rev-vdW-DF2 gives TiAlCo4 in F-43m a net magnetic moment of 0.34 μB per atom.
r2SCAN meta-GGA predicts that orthorhombic Zr2VAlN2 in #44 has a calculated band gap of 0.00 eV.
DFT-LDA predicts that orthorhombic BeZnS2 in #31 has a formation energy of -1.04 eV per atom.
GGA-PBEsol predicts that rhombohedral La2AlInO6 in #148 has a mean electron effective mass of 0.70 electron masses.
SCAN gives orthorhombic CsKAgSb in #40 (remark: doubtful: it includes the strain energy of another functional's geometry) a formation energy of -0.45 eV per atom.
HSE06+D3(BJ) predicts that AuI in Cmme has a calculated band gap of 1.78 eV.
DD-RSH-CAM predicts that pyrochlore Sc2Si2O7 has a calculated smallest direct gap of 7.610 eV.
rVV10 gives monoclinic NaTaOCl4 in #5 a shortest distance from O to its first shell of neighbours of 1.898 Å and a longest distance from O to its first shell of neighbours of 1.982 Å.
MACE-MPA-0 (machine-learned potential) gives tetragonal HfZrTa2Ge2 in #107 ([110] axis strained uniaxially by +0.5%) (remark: without LO-TO splitting) a highest zone-center phonon frequency of 225 cm⁻¹.
When unstrained SiC (3C) is measured, the band gap is 2.3 eV (indirect; same value listed for 0 K and room temperature). rev-vdW-DF2 predicts that hexagonal SiC in #187 ([11-20] axis strained uniaxially by -1%) has a calculated band gap of 1.61 eV.
Experiment gives MgVO3 (Cmmm) a volume of 13.88 Å³/atom (diffraction). DFT-LDA gives MgVO3 in Cmcm a volume of 13.6 Å³ per atom.
rev-vdW-DF2 predicts that tetragonal ScZn2Sb in #139 (same cell size and shape as ScAu2Sb) has a density of states within about 0.2 eV of the Fermi level of 0.708 states/eV per atom and a mean Fermi velocity of 5.313 10⁵ m/s.
GGA-PBEsol predicts that 2H-BaNiO3 in #194 ((10-10) plane strained biaxially by +0.75%) (remark: without LO-TO splitting) has a highest zone-center phonon frequency of 634 cm⁻¹.
MACE-MPA-0 (machine-learned potential) gives Cd3HgSb4As3P in R3m an elastic constant C44 of 1.53 GPa, a highest zone-centre vibration of the computed cell of 216.8 cm⁻¹, an energy of mixing from Cd3HgSb4As4 and Cd3HgSb4P4 in the R3m structure of 2.288 meV/atom, a Poisson's ratio (Hill average) of 0.395, a longitudinal speed of sound in a polycrystal of 2.018 km/s and a transverse speed of sound in a polycrystal of 0.842 km/s.
PET-OMAD-S (machine-learned potential) gives orthorhombic CaMg2Te3 in #71 a bulk modulus of 44 GPa.
GGA-PBEsol gives orthorhombic Ti2Au2In3Ga in #69 a longitudinal speed of sound in a polycrystal of 4.148 km/s, a transverse speed of sound in a polycrystal of 2.133 km/s and an elastic Debye temperature of 271.4 K.